First-principles data

orthorhombic Ti<sub>2</sub>PbO<sub>5</sub> (space group Pmmn) (under 6 GPa) was studied in evGW0@PBEsol, where its calculated min. direct gap equals 4.302 eV.
trigonal GaIn<sub>2</sub>N<sub>3</sub> (space group P-3m1) (under 5 GPa) was studied in PBEsol+D3(BJ), where its calculated min. direct gap equals 0.771 eV.
monoclinic magnesium metagermanate (space group P2<sub>1</sub>/m) (+3.6% isotropic strain within the (001) plane) was studied in HISS, where its calculated min. direct gap equals 6.033 eV. As measured, unstrained MgGeO3 (Pbca) has an optical gap of 5.68 eV (polycrystal, 295 K, diffuse reflectance).
CsRbCaClI3 (space group Imm2) was studied in HSE06 hybrid DFT, where its calculated min. direct gap equals 4.996 eV.
Within DD-RSH-CAM, orthorhombic silicon disulfide (uniaxial strain ∥ [100]: -0.5%) is found to have a calculated min. direct gap of 5.554 eV.
hexagonal Sc<sub>2</sub>CuAuO<sub>4</sub> (space group P-6m2) (under 4 GPa) was studied in TASK, where its calculated min. direct gap equals 2.978 eV.
Within DD-r2SCANH, rhombohedral KHCl<sub>2</sub> (space group R-3m) is found to have a calculated min. direct gap of 9.220 eV.
Within r2SCAN meta-GGA, wurtzite AlP (space group P63mc) (at 6 GPa) is found to have a calculated min. direct gap of 3.139 eV. In experiments on AlP (F-43m) at ambient pressure, the smallest direct gap is 3.56 eV (300 K).
Hf2CN4 (space group P-3m1) (+2% uniaxial strain along [0001]) was studied in DD-PBE0, where its calculated min. direct gap equals 3.946 eV.
monoclinic AlGaSc<sub>2</sub>N<sub>4</sub> (space group C2/m) (under 8 GPa) was studied in DFT (PBEsol), where its calculated min. direct gap equals 1.580 eV.
Within evGW@r2SCAN, trigonal InSc<sub>2</sub>N<sub>3</sub> (space group P-3m1) (-1.2% isotropic strain within the (0001) plane) is found to have a calculated min. direct gap of 3.644 eV.
orthorhombic CN (space group Pnnm) (uniaxial strain ∥ [010]: -1%) was studied in HSE06 hybrid DFT, where its calculated min. direct gap equals 6.109 eV, its E(ε) − E(0) equals 0.975 meV atom⁻¹ and its uniaxial stress (tension positive) equals -5.179 GPa.
Na4H4TeSSe2 (space group Cm) was studied in HSE06 hybrid DFT, where its calculated min. direct gap equals 3.627 eV and its hole eff. mass (directional harmonic avg.) equals 1.220 mₑ.
rhombohedral Sc<sub>4</sub>Ba<sub>3</sub>O<sub>9</sub> (space group R3) (lattice parameters set to Ba<sub>3</sub>Lu<sub>4</sub>O<sub>9</sub> values) was studied in r2SCAN0, where its calculated min. direct gap equals 5.945 eV.
tetragonal Cu<sub>2</sub>MgGeTe<sub>4</sub> (space group I-42m) (+4.5% biaxial (001) strain at constant perpendicular cell length) was studied in B1WC, where its calculated min. direct gap equals 0.654 eV.
Within HSE06 hybrid DFT, Li2Te (space group P4/nmm) is found to have a calculated min. direct gap of 3.098 eV.
Within WC, LaAlPAs (space group Cc) (on the lattice of InAlPAs) is found to have a calculated min. direct gap of 0.346 eV.
CuAgTe4O10 (space group P-1) was studied in HISS, where its calculated min. direct gap equals 2.182 eV and its largest on-site spin moment equals 0.788 μ_B.
Within optB86b-vdW, orthorhombic AgCNS (space group Pnnm) (-1.5% isotropic strain within the (001) plane) is found to have a calculated min. direct gap of 2.143 eV.
Within DFT (PBEsol), tetragonal AgRbC<sub>2</sub> (space group P4/mmm) is found to have a calculated min. direct gap of 2.586 eV.
LaYTa2O8 (space group C2) was studied in PBE0-1/3, where its calculated min. direct gap equals 7.456 eV, its G<sub>VRH</sub> equals 72.86 GPa, its Young's modulus (Voigt–Reuss–Hill average) equals 189.1 GPa, its Poisson's ratio (Hill) equals 0.298, its longitudinal acoustic velocity (polycrystalline average) equals 5.731 km/s and its isotropic aggregate V<sub>S</sub> equals 3.075 km/s.
monoclinic TlHg<sub>2</sub>LiTe<sub>2</sub>Se<sub>2</sub> (space group C2) was studied in HSE06 hybrid DFT, where its calculated min. direct gap equals 0.697 eV and its hole eff. mass (directional harmonic avg.) equals 0.168 mₑ.
K2Li2TiS4 (space group C222) was studied in DFT-LDA, where its calculated min. direct gap equals 1.994 eV.
orthorhombic yttrium indium oxide (under 4.5 GPa) was studied in r2SCAN meta-GGA, where its calculated min. direct gap equals 3.608 eV.